HfMnSi (P63/mmc, #194) / WC (remark: doubtful) / V/N: 14.6 Å³/atom
Pd4Sr2As2SbP (P4mm, #99), +2.4% biaxial strain in the (100) plane / PBE / V/N: 21.3 Å³/atom
WHfSi4 (P2/c, #13) / PBE / V/N: 14.9 Å³/atom
AgRbO (I4/mmm, #139) / r2SCAN / V/N: 24.4 Å³/atom; vs lab value: volume = 23.74 Å³/atom (diffraction)